With r²SCAN, we obtain for ZrTi2C3 in P-3m1 a density of states within about 0.2 eV of the Fermi level of 0.133 states/eV per atom, a Drude plasma energy (mean over directions) of 3.658 eV, a Drude plasma energy (in the basal plane) of 3.604 eV, a Drude plasma energy (along c) of 3.765 eV, a resistivity times mean free path, ρλ (mean over directions) of 25.14 10⁻¹⁶ Ω m² and a resistivity times mean free path, ρλ (in the basal plane) of 26.30 10⁻¹⁶ Ω m².

Calculations on HfZrNb2N4 in Cmmm with PBE yield a density of states within about 0.2 eV of the Fermi level of 0.429 states/eV per atom.

With r²SCAN, we obtain for Au a density of states within about 0.2 eV of the Fermi level of 0.270 states/eV per atom, a mean Fermi velocity of 14.23 10⁵ m/s, a shear modulus (Hill average) of 18.22 GPa, a Young's modulus (Hill average) of 52.58 GPa, an elastic constant C11 of 168.9 GPa and an elastic constant C12 of 147.4 GPa. As measured, it has a shear modulus of 27 GPa, a Young's modulus of 78 GPa (fcc), a C11 of 186 GPa (fcc) and a C12 of 163.8 GPa (fcc, single crystal, 298 K, adiabatic).

With r²SCAN, we obtain for Ti2AlN MAX phase (+1% biaxial strain parallel to (0001)) a density of states within about 0.2 eV of the Fermi level of 0.451 states/eV per atom, an energy relative to the unstrained cell of 2.729 meV/atom and a mean in-plane stress, positive in tension of 3.432 GPa.

With PBE, we obtain for Ni2B in I4/mcm a density of states within about 0.2 eV of the Fermi level of 0.635 states/eV per atom.

Calculations on AgSb in P3m1 with PBE (remark: doubtful) yield a density of states within about 0.2 eV of the Fermi level of 0.414 states/eV per atom and a mean Fermi velocity of 8.800 10⁵ m/s.

With r²SCAN, we obtain for CoGe in Pm-3m a density of states within about 0.2 eV of the Fermi level of 0.250 states/eV per atom, a mean Fermi velocity of 8.028 10⁵ m/s, a spin polarisation near the Fermi level of 32.44 %, a shear modulus (Hill average) of 37.88 GPa, a Young's modulus (Hill average) of 105.9 GPa and an elastic constant C11 of 265.3 GPa.

Calculations on Ag in Fm-3m with PBEsol yield a density of states within about 0.2 eV of the Fermi level of 0.263 states/eV per atom, a mean Fermi velocity of 14.19 10⁵ m/s, a shear modulus (Hill average) of 35.39 GPa, a Young's modulus (Hill average) of 96.63 GPa, an elastic constant C11 of 144.7 GPa and an elastic constant C12 of 107.0 GPa. Experimentally, it has a shear modulus of 28 GPa (fcc), a Young's modulus of 81 GPa, a C11 of 124 GPa (single crystal, 300 K) and a C12 of 93 GPa (single crystal, 300 K).